Calculated properties

[DFT (PBEsol)] tetragonal HfNbTi2O8 (P-4m2): magnetization M = 0.1 Bohr magnetons per atom
[MACE-MPA-0 (machine-learned potential)] monoclinic Sr2HfZrO6 (P21/c), (001)-plane biaxial strain: +1.6%: volume per atom = 14 Å³ per atom
[DFT (PBE)] orthorhombic Co3Ag3Sn2 (Pmm2), (100)-plane biaxial strain: -1%: DOS near E_F (about ±0.2 eV) = 1.051 states/eV per atom, spin polarisation near the Fermi level = -63.55 %, strain energy per atom = 1.152 meV/atom, average in-plane stress (tensile positive) = -1.021 GPa
[r2SCAN meta-GGA] orthorhombic GeTiO4 (Cmmm): volume per atom = 10 Å³ per atom
[PET-MAD-S 1.6 (machine-learned potential)] monoclinic In2GaSb2Bi (Cm): bulk modulus = 40 GPa
[DFT (PBEsol)] MgZn3O4 (P3m1), -3.6% biaxial strain in the (0001) plane, other dimensions held: mean nearest-neighbor separation = 1.925 angstrom, shortest bond length from Mg to its first coordination sphere = 1.910 angstrom, longest center-to-vertex distance in the Mg coordination polyhedron = 1.929 angstrom
[r2SCAN meta-GGA] layered LiMoO2 (R-3m): DOS near E_F (about ±0.2 eV) = 0.244 states/eV per atom, mean Fermi speed = 6.821 10⁵ m/s
[DFT (PBEsol)] Cu2NiSe3 (P-6m2), at 6 GPa (remark: doubtful: the smearing may have much effect on the result): magnetization M = 0.0 Bohr magnetons per atom
[r2SCAN meta-GGA] cubic ZrC (Fm-3m), lattice fixed to that of TaC (remark: without LO-TO splitting): highest phonon wavenumber at q = 0 (without LO–TO splitting) = 549 cm^-1
[WC] B35 FeGe: magnetization M = 0.6 Bohr magnetons per atom; vs experimental value: FeGe (P213): net moment 0.5 μB/atom (on a bulk sample)
[DFT (PBEsol)] GaN, (0001) biaxial strain, ε_∥ = +3%, ε_⊥ = 0: static ε_r = 12; vs experimental value: unstrained GaN (hexagonal, P63mc): static permittivity 9 (298 K)
[DFT (PBE)] WMoS4, free-standing 2D crystal: ionization potential (IP) = 5.8 eV
[PET-MAD-S 1.6 (machine-learned potential)] PbSn4Se5 (I4/mmm), +1.6% biaxial strain in the (001) plane: volume per atom = 29 Å³ per atom
[DFT (PBE)] cubic Cs4I3Br (Im-3m), external pressure of 6 GPa: calculated minimum direct energy gap = 3.770 eV
[PET-OMAD-S (machine-learned potential)] rhombohedral Zn2Ge2N3Cl3 (R3): formation energy from the elements = -0.3 eV per atom
[DFT (PBE)] orthorhombic YSc6InN8 (Cmmm), (001)-plane biaxial strain: +3%: average electron effective mass = 0.28 m₀
[TPSS] rhombohedral MgIn2N2 (R-3m) (remark: doubtful: the gap is so narrow that the bands may be crossed or inverted): calculated E_g = 0.1 eV
[PET-OMat-S (machine-learned potential)] rhombohedral PdPtNi2 (R-3m): bulk modulus = 197 GPa
[DFT (PBE)] orthorhombic HfTa3NbC5 (Imm2), (001)-plane biaxial strain: +0.75%: longest center-to-vertex distance in the Nb coordination polyhedron = 2.272 angstrom, lattice strain perpendicular to the (001) planes = -0.414 %
[r2SCAN meta-GGA] NaNbOH3 (P-1): DOS near E_F (about ±0.4 eV) = 0.137 states/eV per atom
[r2SCAN meta-GGA] monoclinic TaW6 (C2/m), (001)-plane biaxial strain: -1.2%: volume per atom = 16 Å³ per atom
[PBE+D3(BJ)] trigonal Al3As2Sb (P3m1) (remark: doubtful): average electron effective mass = 0.11 m₀
[DFT-LDA] hexagonal PbZnS2 (P-6m2): volume per atom = 26 Å³ per atom
[PET-MAD-S 1.6 (machine-learned potential)] trigonal GeTi2C2Sn (P3m1): G_VRH = 39.46 GPa, isotropic Young's modulus in the Voigt–Reuss–Hill (VRH) scheme = 106.5 GPa, c11 = 163.3 GPa, c12 = 88.67 GPa, c13 = 88.77 GPa, c33 = 212.0 GPa
[DFT (PBE)] CsGaS2-mC16, (001)-plane biaxial strain: -1.2%: longest center-to-vertex distance in the Ga coordination polyhedron = 2.325 angstrom, lattice strain perpendicular to the (001) planes = 0.662 %
[r2SCAN+rVV10] Pd5CdSe (P4/mmm): DOS near E_F (about ±0.2 eV) = 0.291 states/eV per atom
[Stillinger-Weber (force field)] orthorhombic Zn2Hg2S3Se (Pmm2), uniaxially strained by -0.8% along [100]: volume per atom = 23 Å³ per atom
[SevenNet-l3i5 (machine-learned potential)] SnSiC2 (P3m1): lowest zone-center optical phonon frequency (negative if imaginary) = 85.89 cm^-1
[r2SCAN+D3(BJ)-ATM] sulvanite Cu3VS4 (P-43m): volume per atom = 19 Å³ per atom; vs experimental value: volume 19.59 Å³/atom (diffraction)
[PW91] orthorhombic TiVGa5 (Pmc21), (010)-plane biaxial strain: +1%: DOS near E_F (about ±0.4 eV) = 0.505 states/eV per atom
[PBE+U] orthorhombic BaCa2Mn2O7 (Cmcm): magnetization M = 0.0 Bohr magnetons per atom
[PW91] Ga6P2AsSb3 (Pm): formation energy from the elements = -0.2 eV per atom